Task: estimate the Stillinger-Weber (force field) result for ordered Cd₀.₅Zn₀.₅S (P3m1, No. 156) (remark: without LO-TO splitting).
Answer: maximum zone-center phonon frequency (no LO-TO splitting) 448 cm⁻¹

Task: estimate the PBE result for rhombohedral elemental antimony (R3̄m, No. 166) (under uniaxial strain of -2% in the [112̄0] direction) (remark: without LO-TO splitting).
Answer: maximum zone-center phonon frequency (no LO-TO splitting) 153 cm⁻¹
In the lab, unstrained Sb (rhombohedral beta-phase (grey arsenic type), R-3m) shows a highest zone-centre phonon of 149.2 cm⁻¹ (Raman spectroscopy).

Task: estimate the SevenNet-l3i5 (machine-learned potential) result for MgGaCH (P4/mmm, No. 123) (remark: without LO-TO splitting).
Answer: maximum zone-center phonon frequency (no LO-TO splitting) 630 cm⁻¹

Task: estimate the optB86b-vdW result for TiSi (titanium monosilicide) (Cmmm, No. 65) (under biaxial strain of -1% in the (010) plane) (remark: without LO-TO splitting).
Answer: maximum zone-center phonon frequency (no LO-TO splitting) 368 cm⁻¹

Q: What does SevenNet-0+D3(BJ) (machine-learned potential) give for orthorhombic dicalcium silicide (under uniaxial strain of -1% in the [010] direction) (remark: without LO-TO splitting)?
A: The maximum zone-center phonon frequency (no LO-TO splitting) is 257 cm⁻¹.

Q: What does PET-OMAD-S (machine-learned potential) give for As2 Cu4 Li1 P1 (P4/mmm, No. 123) (remark: without LO-TO splitting)?
A: The maximum zone-center phonon frequency (no LO-TO splitting) is 546 cm⁻¹.

Q: What does WC give for hexagonal close-packed zirconium (remark: without LO-TO splitting)?
A: The maximum zone-center phonon frequency (no LO-TO splitting) is 162 cm⁻¹.

Q: What does PBEsol give for Pb3 Se2 Te1 (P3̄m1, No. 164) ((0001) biaxial strain, ε_∥ = +1.5%, ε_⊥ = 0) (remark: without LO-TO splitting)?
A: The maximum zone-center phonon frequency (no LO-TO splitting) is 136 cm⁻¹.

Task: estimate the PET-OMat-S (machine-learned potential) result for t-hafnium(IV) oxide (under biaxial strain of +1% in the (001) plane) (remark: without LO-TO splitting).
Answer: maximum zone-center phonon frequency (no LO-TO splitting) 637 cm⁻¹
Experimentally, unstrained HfO2 (P21/c) has a highest zone-centre phonon of 773 cm⁻¹ (Raman scattering).

Task: estimate the PBEsol result for Ge5SiN8 (R-3m) (remark: without LO-TO splitting).
Answer: maximum zone-center phonon frequency (no LO-TO splitting) 849 cm⁻¹

Q: What does MACE-MPA-0 (machine-learned potential) give for C1 Li4 O6 Zr1 (C2, No. 5) (remark: without LO-TO splitting)?
A: The maximum zone-center phonon frequency (no LO-TO splitting) is 1453 cm⁻¹.

Task: estimate the r2SCAN result for Cu1 Si2 Zr1 (P4/nmm, No. 129) (under biaxial strain of -3% in the (001) plane) (remark: without LO-TO splitting).
Answer: maximum zone-center phonon frequency (no LO-TO splitting) 376 cm⁻¹

Task: estimate the PBEsol result for MgCu2-type LuAl₂ (remark: without LO-TO splitting).
Answer: maximum zone-center phonon frequency (no LO-TO splitting) 432 cm⁻¹

Q: What does PET-OMat-S (machine-learned potential) give for C3 In3 Sc1 (P6̄m2, No. 187) (remark: without LO-TO splitting)?
A: The maximum zone-center phonon frequency (no LO-TO splitting) is 508 cm⁻¹.

Q: What does PET-MAD-S 1.6 (machine-learned potential) give for cubic strontium hafnium oxide (Pm3̄m, No. 221) (at 4 gigapascals) (remark: without LO-TO splitting)?
A: The maximum zone-center phonon frequency (no LO-TO splitting) is 620 cm⁻¹.

Q: What does PBE give for ordered Hf₀.₅Zr₀.₅O₂ (P4̄2₁m, No. 113) (remark: without LO-TO splitting)?
A: The maximum zone-center phonon frequency (no LO-TO splitting) is 764 cm⁻¹.